First-principles data

Crystal; Space group; System; Functional; Remark; Result; experiment
Al3B2P5; R3m; neutral B interstitial, 30-atom cell; RS-DDH; doubtful; "calculated widest gap near the Fermi level 0.615 eV; net spin moment of the cell 0.500 μB; largest spin moment on one atom 0.043 μB"; -
LuVO₄ (lutetium vanadate); P2/c, monoclinic; (0 0 1) surface, 10.1 Å film; DFT-r2SCAN; -; calculated smallest direct gap 2.672 eV; bulk LuVO4 (I41/amd): band gap = 3.87 eV (luminescence excitation spectra)
Yb₅Cu₂Cd; Fmmm, orthorhombic; Hf substituting for Yb (3-fold site), 1 in 20; AM05; -; density of states within about 0.4 eV of the Fermi level 0.666 states/eV per atom; -
2H-barium nickel trioxide; P6₃/mmc, hexagonal; Mn substituting for Ni, 1 in 12; DFT-PBEsol; -; "net spin moment of the cell 3 μB; largest spin moment on one atom 2.356 μB"; -